Q: What does MACE-MPA-0 (machine-learned potential) give for ZrNbNi₄Si₄ in Cmmm?
A: The shear modulus (Hill average) is 82.24 GPa, the Young's modulus (Hill average) is 213.6 GPa, the Poisson's ratio (Hill average) is 0.298, the longitudinal speed of sound in a polycrystal is 6.564 km/s, the transverse speed of sound in a polycrystal is 3.519 km/s and the elastic Debye temperature is 494.0 K.

Task: estimate the SevenNet-l3i5 (machine-learned potential) result for CsB₃C₅ in Amm2.
Answer: shear modulus (Hill average) 35.24 GPa and Young's modulus (Hill average) 93.45 GPa

Q: What does r2SCAN give for cubic barium titanate?
A: The shear modulus (Hill average) is 119.3 GPa, the Young's modulus (Hill average) is 293.0 GPa, the elastic constant C11 is 312.5 GPa, the elastic constant C12 is 112.8 GPa and the elastic constant C44 is 134.4 GPa.
When it is measured, the Young's modulus is 120 GPa (cubic, ceramic, above Tc), the C11 is 214 GPa (cubic), the C12 is 140 GPa (cubic) and the C44 is 108 GPa (cubic, single crystal, paraelectric phase). When BaTiO3 (tetragonal, P4mm) is measured, the shear modulus is 67 GPa (polycrystal, 293 K, isotropic average from single-crystal data).

Q: What does PBEsol give for TiO2(B) in C2/m?
A: The shear modulus (Hill average) is 64.16 GPa, the Young's modulus (Hill average) is 173.4 GPa, the Poisson's ratio (Hill average) is 0.352, the longitudinal speed of sound in a polycrystal is 8.654 km/s and the transverse speed of sound in a polycrystal is 4.140 km/s.
Experiment gives TiO2 (phase not stated) a Poisson's ratio of 0.27. Experiment gives TiO2 (rutile, P42/mnm) a shear modulus of 108.1 GPa, a longitudinal speed of sound of 9.21 km/s and a transverse speed of sound of 5.04 km/s (isotropic polycrystalline average). Experiment gives TiO2 (tetragonal) a Young's modulus of 287 GPa (293 K, polycrystal average from single-crystal data).

Task: estimate the r2SCAN result for rutile hafnium oxide.
Answer: shear modulus (Hill average) 108.7 GPa, Young's modulus (Hill average) 281.2 GPa, elastic constant C11 284.9 GPa, elastic constant C12 200.2 GPa and elastic constant C13 153.9 GPa
Experiment gives HfO2 (P21/c) a shear modulus of 109.2 GPa (powder, sonic resonance at room temperature). Experiment gives HfO2 (monoclinic, P21/c) a Young's modulus of 240 GPa (298 K).

Task: estimate the PET-OMAD-S (machine-learned potential) result for ordered Sc₀.₅Ga₀.₅N in R3̄m.
Answer: shear modulus (Hill average) 97.49 GPa, Young's modulus (Hill average) 254.7 GPa, elastic constant C11 424.5 GPa, elastic constant C12 143.2 GPa, elastic constant C13 106.8 GPa and elastic constant C33 412.9 GPa

Q: What does PBE+D3(BJ) give for ordered InOCl₀.₅Br₀.₅ in Pmm2?
A: The shear modulus (Hill average) is 20.56 GPa and the Young's modulus (Hill average) is 51.02 GPa.

Task: estimate the PET-MAD-S 1.6 (machine-learned potential) result for magnesium oxide in P4₂/mnm (on the lattice of ZnO).
Answer: shear modulus (Hill average) 41.03 GPa, Young's modulus (Hill average) 110.1 GPa, elastic constant C11 135.0 GPa, elastic constant C12 96.87 GPa, elastic constant C13 97.91 GPa and elastic constant C33 217.1 GPa
Measurements on unstrained MgO (cubic, Fm-3m) find a shear modulus of 128 GPa (polycrystal, 293 K) and a Young's modulus of 320 GPa.

Q: What does PBEsol give for wurtzite gallium antimonide in P6₃mc?
A: The shear modulus (Hill average) is 30.16 GPa, the Young's modulus (Hill average) is 75.72 GPa, the elastic constant C11 is 97.58 GPa, the elastic constant C12 is 34.99 GPa, the elastic constant C13 is 21.81 GPa and the elastic constant C33 is 112.0 GPa.
Measurements on GaSb (F-43m) find a shear modulus of 34.2 GPa (isotropic average of measured elastic constants). Measurements on GaSb (zincblende, F-43m) find a Young's modulus of 88 GPa (isotropic polycrystal average).

Q: What does GFN1-xTB (tight binding) give for Pd in Fm-3m?
A: The shear modulus (Hill average) is 12.65 GPa, the Young's modulus (Hill average) is 36.92 GPa, the elastic constant C11 is 154.9 GPa, the elastic constant C12 is 147.1 GPa and the elastic constant C44 is 26.30 GPa.
In the lab, Pd (Fm-3m) shows a shear modulus of 44.1 GPa (polycrystal, 293 K), a Young's modulus of 117 GPa (fcc), a C11 of 222.13 GPa (single crystal, 293 K, ultrasonic), a C12 of 176.1 GPa (0 K, low-temperature limit) and a C44 of 71.7 GPa (at room temperature, on a single crystal).

Q: What does PET-OMat-S (machine-learned potential) give for open-framework silicon (Si24)?
A: The shear modulus (Hill average) is 45.25 GPa, the Young's modulus (Hill average) is 113.0 GPa, the energy relative to the Ia-3 structure is -65.30 meV/atom, the Poisson's ratio (Hill average) is 0.248, the Vickers hardness (empirical estimate) is 6.833 GPa and the longitudinal speed of sound in a polycrystal is 7.989 km/s.
As measured, Si (Fd-3m) has a shear modulus of 64.1 GPa, a Young's modulus of 163 GPa and a longitudinal speed of sound of 8429 m/s. As measured, Si (cubic, Fd-3m) has a Knoop hardness of 1150 kgf/mm², or 11.28 GPa (298 K). As measured, Si (diamond, Fd-3m) has a Poisson's ratio of 0.27 (single crystal, 300 K).

Q: What does PET-OMat-S (machine-learned potential) give for NbSiC₂ in P3m1?
A: The shear modulus (Hill average) is 45.43 GPa, the Young's modulus (Hill average) is 126.2 GPa, the elastic constant C11 is 316.9 GPa, the elastic constant C12 is 108.4 GPa, the elastic constant C13 is 121.5 GPa and the elastic constant C33 is 382.4 GPa.